When Co₇Hf₄Ge₆ [Im3̄m, no. 229] is calculated with GGA-PBE, the formation enthalpy is -0.59 eV atom⁻¹.
When LaRu2BiO6 [R32] is calculated with r²SCAN, the formation enthalpy is -1.75 eV atom⁻¹.
When TiReS2Se2 [R3m] is calculated with optB88-vdW, the formation enthalpy is -0.80 eV atom⁻¹.
We ran PET-OMat-S (machine-learned potential) on SnGe₄Si [P3m1, no. 156] and found that its formation enthalpy is 0.06 eV atom⁻¹.
When Ga₅Ca [F4̄3m, no. 216] is calculated with PBE+D4, the formation enthalpy is -0.16 eV atom⁻¹.
When MoWN₂ [Cm, no. 8] is calculated with GGA-PBE (remark: doubtful: it includes the strain energy of another functional's geometry), the formation enthalpy is -0.31 eV atom⁻¹.
Measurements on CaZrO3 (Pnma) find a formation enthalpy of -1776 kJ/mol, or -3.682 eV/atom (powder, 298.15 K, hydrofluoric acid solution calorimetry). We ran GGA-PBEsol on CaZrO3 [P4mm] (remark: doubtful: it includes the strain energy of another functional's geometry) and found that its formation enthalpy is -3.30 eV atom⁻¹.
When PtSnS₂Se₂ [P3m1, no. 156] is calculated with GGA-PBE (remark: doubtful: it includes the strain energy of another functional's geometry), the formation enthalpy is -0.33 eV atom⁻¹.
When SnTaS₂ [P6₃/mmc, no. 194] is calculated with PET-OMat-S (machine-learned potential), the formation enthalpy is -0.87 eV atom⁻¹.
When Au₃CsO₂ [P3̄m1, no. 164] is calculated with GGA-PBEsol, the formation enthalpy is -0.39 eV atom⁻¹.
When BiZn₂ [I4₁/amd, no. 141] is calculated with r²SCAN (remark: doubtful: it includes the strain energy of another functional's geometry), the formation enthalpy is 0.26 eV atom⁻¹.
We ran GGA-PBEsol on GeSnO₄ [P6₃mc, no. 186] and found that its formation enthalpy is -1.37 eV atom⁻¹.
We ran MACE-MPA-0 (machine-learned potential) on NiCoCaAs₂ [I4̄m2, no. 119] and found that its formation enthalpy is -0.62 eV atom⁻¹.
We ran PBE+U on Cr₂K₆O₇ [P2₁/c, no. 14] and found that its formation enthalpy is -1.93 eV atom⁻¹.
When a sheet of Nb3Se4 is calculated with GGA-PBE, the formation enthalpy is -0.54 eV atom⁻¹.
When Ti3WIrCu5 [Amm2] is calculated with PET-MAD-S 1.6 (machine-learned potential), the formation enthalpy is -0.08 eV atom⁻¹.